Computed values

At the r2SCAN+U+rVV10 level, Ni3Na2O7 in P-1 shows a volume per atom of 10.6 Å³/atom.
According to r2SCANh, TiZr2Zn3N6 in Pna21 has a volume per atom of 12.9 Å³/atom.
According to r²SCAN, VZrPbAgO6 in R3m has a volume per atom of 12.8 Å³/atom.
Experimentally, Li2O2 (P63/mmc) has a volume of 8.37 Å³/atom (diffraction). According to r²SCAN, Li2O2 in P21/c has a volume per atom of 8.8 Å³/atom.
According to r²SCAN, Dy3Er3Pb2B2 in R-3m has a volume per atom of 24.9 Å³/atom.
According to r2SCAN+U, Ni3Zn2O8 in R-3m has a volume per atom of 9.9 Å³/atom.
At the r²SCAN level, Ca3Hg3Sb4 in I-43d shows a volume per atom of 27.6 Å³/atom.
Experiment gives Sn2NaAs2 (R-3m) a volume of 25.55 Å³/atom (diffraction). According to r2SCAN+rVV10, Sn2NaAs2 in R-3m has a volume per atom of 25.4 Å³/atom.
At the r2SCAN+U level, Ca9FeO10 in C2/m shows a volume per atom of 13.4 Å³/atom.
At the r2SCANh level, NbTi3Zr2CsO13 in P-1 shows a volume per atom of 17.5 Å³/atom.
At the r²SCAN level, perovskite MnVO3 in Pnma shows a volume per atom of 9.8 Å³/atom.
According to r²SCAN, InGa3N4 in Cmc21 has a volume per atom of 12.4 Å³/atom.
At the r²SCAN level, AgSb2As in P4mm shows a volume per atom of 24.3 Å³/atom.
According to r2SCAN+rVV10, GaAlGeSiAs2 in P3m1 has a volume per atom of 22.1 Å³/atom.
According to r2SCAN+rVV10, AgCs in Fm-3m has a volume per atom of 51.7 Å³/atom.
At the r²SCAN level, RhFeLiSi3 in P-3m1 shows a volume per atom of 11.7 Å³/atom.
At the r2SCAN+rVV10 level, CsSbAs in C2/m shows a volume per atom of 37.2 Å³/atom.
According to r2SCAN+D4, Ge2SiAs in R-3m has a volume per atom of 22.4 Å³/atom.
According to r2SCAN+rVV10, In4LaRbI8 in Pnnm has a volume per atom of 44.0 Å³/atom.
At the r²SCAN level, Al3Sc in R-3m shows a volume per atom of 17.1 Å³/atom.
According to r2SCAN+rVV10, Pb4CaTe5 in I4/mmm has a volume per atom of 33.9 Å³/atom.
According to r²SCAN, Tc2MoNb2 in P4mm has a volume per atom of 15.9 Å³/atom.
According to HSE06, ordered In0.5Ga1.5O3 in Cm has a volume per atom of 11.4 Å³/atom.
At the r2SCAN+rVV10 level, Ge3TeSe2 in C2/m shows a volume per atom of 25.5 Å³/atom.
According to r2SCAN+U, Cu2TlCsO2 in Pmmn has a volume per atom of 22.5 Å³/atom.
According to r²SCAN, IrOs2SbTe5 in Pnma has a volume per atom of 23.6 Å³/atom.
At the r²SCAN level, In4AsSe in P-3m1 shows a volume per atom of 26.4 Å³/atom.
At the r²SCAN level, AlHoB4 in Cmmm shows a volume per atom of 10.1 Å³/atom.
According to r2SCAN+rVV10, BeAg2SiTe4 in I-4 has a volume per atom of 27.6 Å³/atom.
According to r2SCANh, AlInZnGeN4 in I-4 has a volume per atom of 11.9 Å³/atom.
According to r2SCAN+rVV10, SnTiS4 in P-3m1 has a volume per atom of 21.3 Å³/atom.
At the r²SCAN level, Sr2SiO4 in Pna21 shows a volume per atom of 14.0 Å³/atom.